{"compound": "Fe2AlB2", "space_group": "Cmmm, orthorhombic", "method": "PBEsol", "magnetization M [Bohr magnetons per atom]": 0.49, "measured": "saturation moment per atom 0.48 μB (2 K, saturation magnetisation)"}